Ba2PdNiSb2 in P-6m2, (0001) biaxial strain, ε = +1.2% by DFT-HSE06 → theoretical E_gap 0.00 eV
potassium lithium tungstate in I-4 by DFT-r2SCAN → theoretical E_gap 5.52 eV
rhodium dinitride in Pnnm, uniaxial [010] strain of +1.6%, laterally clamped by BLYP → theoretical E_gap 0.00 eV
C4H10N2S4 in P21/c by rVV10 → theoretical E_gap 0.39 eV
LaNi4Si in Cmmm by PBEsol+SOC → theoretical E_gap 0.00 eV
NiRuCu3 in Imm2 by DFT-HSE06 → theoretical E_gap 0.00 eV
Cu2CaGeTe4 in I-4 by DFT-HSE06 → theoretical E_gap 0.74 eV
IrRh3Pt12 in Imm2, same cell size and shape as IrRh3Al12 by DFT-r2SCAN → theoretical E_gap 0.00 eV
UNi4Zn in F-43m by DFT-HSE06 → theoretical E_gap 0.00 eV
C8H16N2O8S2 in P-1, P = 4.5 GPa by DD-r2SCANH → theoretical E_gap 6.13 eV
magnesium orthostannate in Cmc21 by GW (G0W0 from HSE06) → theoretical E_gap 5.30 eV
Ruddlesden–Popper K2SrTa2O7, -1% [110] uniaxial strain by DD-RSH-CAM → theoretical E_gap 5.18 eV; vs experiment: unstrained K2SrTa2O7 (I4/mmm): band gap = 3.8 eV (powder, diffuse reflectance)
dimagnesium germanide in Pnma by DFT-r2SCAN → theoretical E_gap 0.00 eV; vs experiment: Mg2Ge (Fm-3m): band gap = 0.57 eV (0 K, indirect)
Ca2AuO2I in R-3m, (10-10) biaxial strain, ε = -0.75% by DFT-HSE06 → theoretical E_gap 2.80 eV
VNi5Cu2 in I4/mmm, (001) biaxial strain, ε = +2.4% by DFT-r2SCAN → theoretical E_gap 0.00 eV
C14H8S2 in P21/c, at 8 GPa by HSE06+D3 → theoretical E_gap 2.62 eV
In2Sc3GaN6 in Pm by DFT-HSE06 → theoretical E_gap 2.34 eV
GdFeGe2 in Cmcm by DFT-PBEsol → theoretical E_gap 0.00 eV
KNaCu2TeSe in P-3m1, shear strain of +5.4% between the [11-20] and [1-100] directions by DFT-HSE06 → theoretical E_gap 0.63 eV
MgSc2Rh in P4/mmm by mBEEF → theoretical E_gap 0.00 eV
Ta3Ni in Pm-3n, on the lattice of Ta3Ru by LDA (VWN) → theoretical E_gap 0.00 eV
Sr2TiPbO6 in R3, same cell size and shape as Sr2ZrPbO6 by DFT-HSE06 → theoretical E_gap 2.81 eV
Fe2Pt5Zn in I4/mmm, magnetic moments reversed on every other (110) plane by HSE12 → theoretical E_gap 0.00 eV
Na2OsCl6 in R-3, (0001) biaxial strain, ε = -1% by DFT-HSE06 (remark: doubtful) → theoretical E_gap 1.47 eV
Al2PAs in R3m, (10-10) biaxial strain, ε = -1.6% by DSH → theoretical E_gap 2.05 eV
MgIr8 in I4/mmm by DFT-PBEsol → theoretical E_gap 0.00 eV
ZnCdSe2 in R3m by WC → theoretical E_gap 0.69 eV; vs experiment: ZnCdSe2 (alloy, F-43m): band gap = 2.1 eV (experimental value quoted from Adachi's 2009 compilation)
Ga2Al2PAs3 in P3m1, uniaxial [0001] strain of +2%, laterally clamped by DFT-HSE06 → theoretical E_gap 1.75 eV
Mg2Zn2SSe2Te in Amm2 by v2-sregTM → theoretical E_gap 1.25 eV
palladium diselenide in P63/mmc by r2SCAN+D3(BJ) → theoretical E_gap 0.00 eV; vs experiment: PdSe2 (Pbca): band gap = 0.4 eV (thermal gap)
U3RuRh2Sn3 in P-6 by optB88-vdW → theoretical E_gap 0.00 eV
Mg3CdGeO6 in R3m by MS-B86bl → theoretical E_gap 0.00 eV